compound	space group	theory	remark	result	observed
Bi1 Np2 Rb3 Te6	C2/m	r²SCAN+rVV10 shifted to the HSE06 gap	-	refractive index at 589 nm (nearly perpendicular to the ab plane) 2.65; refractive index at 589 nm (at 30° from a) 2.99; refractive index at 589 nm (at 30° from b) 3.24	-
ordered ScPtIn1.5Ga0.5	Cm	r2SCAN	-	shear modulus 40.5 GPa; Young's modulus 108 GPa; Poisson ratio 0.34; density 9.43 g/cm³; hydrostatic bulk modulus 110 GPa; universal anisotropy index 1.5	-
Bi1 O4 P1	I4_1/amd	r²SCAN shifted to the HSE06 gap	-	refractive index at 589 nm (across c) 1.95; refractive index at 589 nm (along c) 2.06	-
C11H9N3O2	P21	r²SCAN+rVV10 shifted to the HSE06 gap	-	computed onset above band gap 0.15 eV; onset of direct absorption at 10 per μm 2.47 eV; direct absorption at 589 nm 0.00 per μm; efficiency of an ideal solar cell 0.5 μm thick by direct absorption 8.9 %	-
Al8 Ir2 V1	Immm	r2SCAN	metallic, and in good metals electrons carry most of the heat	bulk over shear modulus 1.48; longitudinal sound speed 6.62 km/s; transverse sound speed 3.95 km/s; mean sound speed 4.37 km/s; Debye temperature 528 K; minimum lattice thermal conductivity 1.3 W/(m K)	-
Au3 Ca1 Mg2	P4/mmm	r2SCAN	-	states at Fermi level with spin-orbit coupling 0.36 per eV per atom	-
Ag2 Cu2 O3	I4_1/amd	r2SCAN	-	electrons per atom (filled shells, Ag 4d) 9.7; band centre from the valence band top (filled shells, Ag 4d) -3.75 eV; electrons per atom (filled shells, Cu 3d) 9.2; band centre from the valence band top (filled shells, Cu 3d) -2.84 eV; electrons per atom (filled shells, O 2p) 5.1; band centre from the valence band top (filled shells, O 2p) -4.32 eV	-
Ni7 Pd1 Pt3	P1	r2SCAN	-	formation energy -0.06 eV/atom	-
C12H8N2O4Pd	P21/c	r²SCAN+rVV10	-	electron effective mass 2.70 m_e	-
MnSbS2Cl	Pnma	r²SCAN+rVV10 shifted to the HSE06 gap	-	refractive index at 589 nm (along a) 2.86; refractive index at 589 nm (along b) 3.24; refractive index at 589 nm (along c) 3.03	-
SiO2	I-43m	r2SCAN	-	volume 18.8 Å³/atom	SiO2 (P3121): volume 12.62 Å³/atom (diffraction)
Ba4 Cu2 Si21	Ama2	r2SCAN	-	nearest neighbours (Si–Si) 2.33 Å; nearest neighbours (Cu–Si) 2.34 Å; nearest neighbours (Ba–Si) 3.28 Å	-
Ba3 Mo1 N4	Pbca	r2SCAN	-	elastic constant (C44) 14.5 GPa; elastic constant (C55) 28.4 GPa; elastic constant (C66) 15.6 GPa	-
usovite-type Ba2CaMnFe2F14	-	r²SCAN+U	-	site moments (Mn) -4.16 μB; site moments (Fe) 4.05 μB	-
Hf2Al6Ge	C2/m	r2SCAN	-	unscreened plasma energy of free electrons 4.62 eV; least unscreened plasma energy over polarisations 3.77 eV; lowest plasmon 16.93 eV; plasmonic quality −ε1/ε2 at 633 nm 0.08; sunlight absorbed by an opaque piece 34 %; daylight through a 10 nm film 13 %	-
C24H18CuN2O8	P-1	r²SCAN+rVV10	-	quadrupole coupling size (Cu) 47.3 MHz; highest NQR line (Cu) 24.0 MHz	-
Bi3 Br3 Ca1 O4	I4mm	r²SCAN+rVV10	-	electrons per atom (filled shells, Bi 6s) 1.8; band centre from the valence band top (filled shells, Bi 6s) -9.15 eV; electrons per atom (filled shells, Bi 6p) 1.5; band centre from the valence band top (filled shells, Bi 6p) -4.09 eV; electrons per atom (filled shells, O 2p) 5.0; band centre from the valence band top (filled shells, O 2p) -2.89 eV	-
Sr2Pt3AgBi4	P-4m2	r²SCAN+rVV10	-	computed band gap 0.00 eV	-
F6 Hf1 Li2	P-31m	r²SCAN shifted to the HSE06 gap	-	onset of direct absorption at 1 per μm 10.03 eV; computed onset above band gap 0.12 eV; onset of direct absorption at 10 per μm 10.12 eV; direct absorption at 589 nm 0.00 per μm; efficiency of an ideal solar cell 0.5 μm thick by direct absorption 0.0 %	-
Ga4 Ir5 Ru1	P4/mmm	r2SCAN	-	unscreened plasma energy of free electrons 5.46 eV; least unscreened plasma energy over polarisations 5.36 eV; plasmonic quality −ε1/ε2 at 633 nm 0.35; sunlight absorbed by an opaque piece 34 %; daylight through a 10 nm film 26 %; width of hyperbolic range 0.00 eV	-
Ag1 Ba8 Ga2	C2/m	r2SCAN	-	mean spins within spheres (Ga) 0.04 μB	-
Ba1 Co4 P4 Y1	P4/mmm	r2SCAN	-	nearest neighbours (Co–P) 2.20 Å; nearest neighbours (Y–P) 2.98 Å; nearest neighbours (Ba–P) 3.34 Å	-
Ca2Au4Ga3Sn	P-4m2	r2SCAN	-	states at Fermi level with spin-orbit coupling 0.37 per eV per atom	-
La2LuSe3	P-3m1	r²SCAN+rVV10	-	electrons per atom (filled shells, Se 4p) 4.5; band centre from the Fermi level (filled shells, Se 4p) -4.81 eV	-